{"formula": "Hf4S8Te2Zr", "sg": "C2/m", "case": "two-dimensional (2D) nanosheet, 2 layers", "xc": "vdW-DF2", "CBM depth below vacuum [eV]": 5.11}
{"formula": "GaInSTe", "case": "two-dimensional (2D) nanosheet", "xc": "r2SCAN+D4", "remark": "doubtful", "CBM depth below vacuum [eV]": 4.30}
{"formula": "Hf2CN4", "sg": "P-3m1", "case": "(10-11) surface, 8.5 Å film", "xc": "HISS+SOC", "CBM depth below vacuum [eV]": 2.14}
{"formula": "(100)-oriented LuO3Sc surface", "sg": "Pnma", "case": "11.3 Å film", "xc": "r2SCAN+rVV10", "CBM depth below vacuum [eV]": 2.53}
{"formula": "(100)-oriented AgO4PZn surface", "sg": "I-4", "case": "7.7 Å film", "xc": "DFT (LDA)", "CBM depth below vacuum [eV]": 5.21}
{"formula": "(10-10)-oriented CrI6LiRb2 surface", "sg": "P-3m1", "case": "6.8 Å film", "xc": "DFT-HSE06", "CBM depth below vacuum [eV]": 3.81}
{"formula": "Fr2TaOCl5", "sg": "I4mm", "case": "(100) surface, 10.6 Å film", "xc": "HISS", "CBM depth below vacuum [eV]": 3.46}
{"formula": "(001)-oriented BrHIn surface", "sg": "C2/m", "case": "4.5 Å film", "xc": "MVS", "CBM depth below vacuum [eV]": 2.35}
{"formula": "(010)-oriented As3Ga2In3P2 surface", "sg": "Cm", "case": "6.2 Å film", "xc": "r2SCAN+D3(BJ)-ATM", "CBM depth below vacuum [eV]": 4.58}
{"formula": "Fr2RbSb", "sg": "P63/mmc", "case": "(0001) surface, 18.0 Å film", "xc": "mBEEF", "CBM depth below vacuum [eV]": 1.66}
{"formula": "(100)-oriented GaInSb2 surface", "sg": "Pmn21", "case": "11.1 Å film", "xc": "DFT-r2SCAN", "CBM depth below vacuum [eV]": 3.93}
{"formula": "(100)-oriented O3SrTc surface", "sg": "C2/m", "case": "6.1 Å film", "xc": "DFT (LDA)", "CBM depth below vacuum [eV]": 2.54}
{"formula": "LiBeN", "sg": "P21/c", "case": "(001) surface, 9.4 Å film", "xc": "r2SCAN+D3(BJ)-ATM", "CBM depth below vacuum [eV]": 3.14}
{"formula": "TlInSe", "sg": "C2/m", "case": "(100) surface, 5.4 Å film", "xc": "DFT-r2SCAN", "CBM depth below vacuum [eV]": 3.22}
{"formula": "(100)-oriented HgPb2S3 surface", "sg": "C2/m", "case": "12.0 Å film", "xc": "DFT-PBEsol", "CBM depth below vacuum [eV]": 3.53}
{"formula": "(110)-oriented Br2Yb surface", "sg": "Pbcn", "case": "10.1 Å film", "xc": "DFT-PBEsol", "CBM depth below vacuum [eV]": 2.85}
{"formula": "epsilon-InSe", "case": "two-dimensional (2D) nanosheet, 3 layers", "xc": "PBEsol+D3", "CBM depth below vacuum [eV]": 4.74, "measured": "InSe (layered, R3m): electron affinity 4.45 eV (few layers)"}
{"formula": "(100)-oriented N3WY surface", "sg": "Ama2", "case": "3.7 Å film", "xc": "TM", "CBM depth below vacuum [eV]": 2.79}
{"formula": "(11-20)-oriented KTe surface", "sg": "P63/mmc", "case": "13.9 Å film", "xc": "DFT-r2SCAN", "CBM depth below vacuum [eV]": 2.97}
{"formula": "Ga4AlP3Sb2", "sg": "Cm", "case": "(010) surface, 4.0 Å film", "xc": "DFT-r2SCAN", "CBM depth below vacuum [eV]": 3.61}
{"formula": "(100)-oriented CdHgS3Zn surface", "sg": "P21", "case": "18.1 Å film", "xc": "BEEF-vdW", "CBM depth below vacuum [eV]": 4.80}
{"formula": "(11-20)-oriented CuMgP surface", "sg": "P63mc", "case": "11.8 Å film", "xc": "AM05", "CBM depth below vacuum [eV]": 2.89}
{"formula": "(110)-oriented O4SnZr surface", "sg": "C2/c", "case": "9.2 Å film", "xc": "r2SCAN+rVV10", "CBM depth below vacuum [eV]": 2.99}
{"formula": "(100)-oriented BaO2Zn surface", "sg": "Pna21", "case": "15.8 Å film", "xc": "DFT-PBEsol", "CBM depth below vacuum [eV]": 0.92}
{"formula": "(010)-oriented Ba2BiO6Sb surface", "sg": "C2/m", "case": "9.0 Å film", "xc": "DFT-HSE06", "CBM depth below vacuum [eV]": 3.53}
{"formula": "(100)-oriented SSe4Sr5 surface", "sg": "I4/mmm", "case": "4.4 Å film", "xc": "DFT-r2SCAN", "CBM depth below vacuum [eV]": 1.83}
{"formula": "Te2As2S", "sg": "P-1", "case": "sheet, 2 layers", "xc": "r2SCAN+D3(BJ)-ATM", "CBM depth below vacuum [eV]": 4.95}
{"formula": "(100)-oriented As4Ga5P surface", "sg": "Imm2", "case": "6.0 Å film", "xc": "DFT (LDA)", "CBM depth below vacuum [eV]": 5.05}
{"formula": "CaBi2F8", "sg": "I4/mmm", "case": "(100) surface, 8.4 Å film", "xc": "DFT-HSE06", "CBM depth below vacuum [eV]": 3.36}
{"formula": "BaMg2As2", "sg": "I4/mmm", "case": "(100) surface, 8.6 Å film", "xc": "TASK", "CBM depth below vacuum [eV]": 2.14}
{"formula": "(10-10)-oriented Al3AsSb2 surface", "sg": "P63mc", "case": "11.0 Å film", "xc": "DFT-PBEsol", "CBM depth below vacuum [eV]": 4.15}
{"formula": "(100)-oriented As4GaIn4N surface", "sg": "I-4", "case": "9.1 Å film", "xc": "DFT-HSE06", "CBM depth below vacuum [eV]": 3.82}